Simulation summary

As measured, MgO (Fm-3m) at ambient pressure has a volume of 9.35 Å³/atom (300 K, diffraction). wurtzite magnesium oxide (No. 186) (at 1.5 GPa) was studied in PBEsol+D3, where its cell volume per atom equals 11.0 Å^3/atom.
SbNiTe3 (No. 12) (at 4.5 GPa) was studied in rVV10, where its electronic density of states near the Fermi level (within about 0.2 eV) equals 0.528 states/eV per atom.
Within PET-MAD-S 1.6+D3(BJ) (machine-learned potential), Ga2AlP3 (P3m1) is found to have an isotropic shear modulus μ (Hill approximation) of 49.10 GPa, a Hill Young's modulus EH of 122.8 GPa, a C11 of 157.5 GPa, a C12 of 49.21 GPa, a C13 of 39.04 GPa and a C33 of 169.0 GPa.
GeSi5 (No. 10) was studied in Tersoff (force field), where its minimum optical phonon frequency ω_min at the Γ point (imaginary modes negative) equals 118.4 cm⁻¹.
Within LDA+U, TiHfY2O7 (No. 8) (-3% biaxial strain in the (010) plane) is found to have a directionally averaged hole effective mass (harmonic mean) of 1.361 m0.
In experiments on LaS (Fm-3m), the volume is 25.08 Å³/atom (diffraction). rock salt lanthanum monosulfide was studied in LDA, where its cell volume per atom equals 24.0 Å^3/atom.
CdI2-type MgI2 (P-3m1) (+2.4% biaxial strain in the (0001) plane) was studied in LDA (remark: doubtful), where its CBM effective mass equals 0.23 m0.
MoWSe3Te (No. 156) was studied in optB88-vdW, where its formation enthalpy equals -0.43 eV per atom.